Calculations on Cd3Sn3Se2Te4 (C2/m, no. 12) with r2SCAN meta-GGA yield a formation energy per atom of -0.4 eV per atom.
With PBEsol+D3(BJ), we obtain for CsKTe (P4_2/mmc, no. 131) (remark: without LO-TO splitting) a top zone-centre optical mode of 114 cm-1.
Calculations on TaPt6Si4 (P-6m2, no. 187) with HSE06 hybrid DFT yield a minimum optical phonon frequency ω_min at the Γ point (imaginary modes negative) of 16.83 cm-1.
Calculations on GaAl4P5 (I-4, no. 82) (+0.8% biaxial strain in the (001) plane) with PET-OMAD-S+D3(BJ) (machine-learned potential) yield a Tr(κ_L)/3 at 300 K of 34.48 W/m-K, a phonon thermal conductivity perpendicular to the c-axis at 300 K of 35.32 W/m-K, a c-axis κ_lat at 300 K of 32.81 W/m-K and a mean κ_lat of the monoisotopic crystal at T = 300 K of 35.05 W/m-K.
Calculations on ZrCl3Br (Pmn2_1, no. 31) with HSE06+D3(BJ) (remark: without LO-TO splitting) yield a top zone-centre optical mode of 424 cm-1.
Calculations on GdSF (P4/nmm, no. 129) with r2SCAN meta-GGA yield a max. atomic spin moment m_s of 6.968 μ_B.
Calculations on Ti8ZnCd (Cmmm, no. 65) with r2SCAN meta-GGA yield an average distance d_avg from Cd to the 12 nearest atoms of 2.910 Å.
Calculations on Ti2RhPtGa2 (P-6m2) (+1.6% biaxial strain in the (0001) plane) with HSE06 hybrid DFT yield a minimum optical phonon frequency ω_min at the Γ point (imaginary modes negative) of 63.88 cm-1.
Calculations on Co4PdPt3 (I4/mmm, no. 139) with MACE-MPA-0 (machine-learned potential) yield a volume per atom of 13 A^3/atom.
Calculations on Ba2LaNbO6 (R-3, no. 148) with r2SCAN meta-GGA yield a volume per atom of 16 A^3/atom. In experiments on Ba2LaNbO6 (C2/m), the volume is 16.10 Å³/atom (diffraction).
With PET-OMat-S (machine-learned potential), we obtain for BaSrZnAs2 (Cmc2_1, no. 36) a minimum optical phonon frequency ω_min at the Γ point (imaginary modes negative) of 55.82 cm-1.
With HSE06 hybrid DFT, we obtain for CsRbBr2 (R-3m) (at 3 GPa) a theoretical E_gap of 5.9 eV.